Simulation summary

When Mn3Ni5 intermetallic [Cmmm, orthorhombic] (-1% uniaxial strain along [010]) is calculated with PBEsol, the density of states within about 0.2 eV of the Fermi level is 0.864 states/eV per atom, the spin polarisation near the Fermi level is 18.30 %, the largest spin moment on one atom is 3.275 μB, the energy relative to the unstrained cell is 0.507 meV/atom and the uniaxial stress, positive in tension is -1.161 GPa.
We ran WC on Cu2CdSiSe4 [I-42m, tetragonal] and found that its calculated band gap is 0.31 eV.
We ran r2SCAN on ZrMnPd6 [P4/mmm] and found that its volume is 15.5 Å³ per atom.
We ran r²SCAN+rVV10 on gallium(III) selenide [Pnma, orthorhombic] (on the lattice of Sb2Se3) and found that its calculated smallest direct gap is 1.114 eV. In experiments on unstrained Ga2Se3 (α, sphalerite, F-43m), the smallest direct gap is 2.1 eV.
When the potassium magnesium cobalt hydride K2MgCoH6 [P-3m1, trigonal] (at 10 GPa) is calculated with AM05, the density of states within about 0.2 eV of the Fermi level is 0.282 states/eV per atom.
When CsLaIn2Cl6 [R3] is calculated with PBEsol, the elastic constant C13 is 9.94 GPa, the elastic constant C33 is 10.30 GPa, the elastic constant C44 is 4.07 GPa, the Poisson's ratio (Hill average) is 0.424, the longitudinal speed of sound in a polycrystal is 2.122 km/s and the transverse speed of sound in a polycrystal is 0.771 km/s.
We ran HSE06 on Ag3Cu3Sn2 intermetallic [Pmmm, orthorhombic] and found that its energy of formation is 0.04 eV per atom.
We ran HSE12s on V4ZnC2As [P-6m2] (-0.75% uniaxial strain along [11-20]) and found that its density of states within about 0.2 eV of the Fermi level is 0.398 states/eV per atom, its energy relative to the unstrained cell is 0.657 meV/atom and its uniaxial stress, positive in tension is -2.555 GPa.
When ZnGa2S2TeSe [P1] (+0.8% uniaxial strain along [001]) is calculated with HSE06, the lattice constant a is 5.568 Å, the lattice constant b is 5.590 Å, the lattice constant c is 6.643 Å, the density is 4.606 g/cm³, the mean distance to the nearest neighbour is 2.374 Å and the shortest distance from Ga to its first shell of neighbours is 2.305 Å.
We ran PBEsol on Sr2FeAsO6 [I4/m] (spins alternating (101) planes) and found that its largest spin moment on one atom is 3.829 μB, its median energy of the optical transitions is 3.615 eV and its energy relative to the ferromagnetic start is -104.5 meV per Fe atom.
When the magnesium hafnium zirconium nitride Mg2HfZrN4 [P2/m, monoclinic] (-2% biaxial strain in the (001) plane) is calculated with HSE06, the calculated smallest direct gap is 1.947 eV, the hole mass (harmonic mean over directions) is 0.466 m_e, the energy relative to the unstrained cell is 14.08 meV/atom and the mean in-plane stress, positive in tension is -10.36 GPa.
When the uranium palladium arsenide UPdAs2 [P4/nmm, tetragonal] is calculated with HSE06, the density of states within about 0.2 eV of the Fermi level is 0.381 states/eV per atom, the spin polarisation near the Fermi level is 41.52 % and the largest spin moment on one atom is 1.918 μB. Experimentally, it has an ordered moment of 1.69 μB (for U, 8.7 K, neutron diffraction).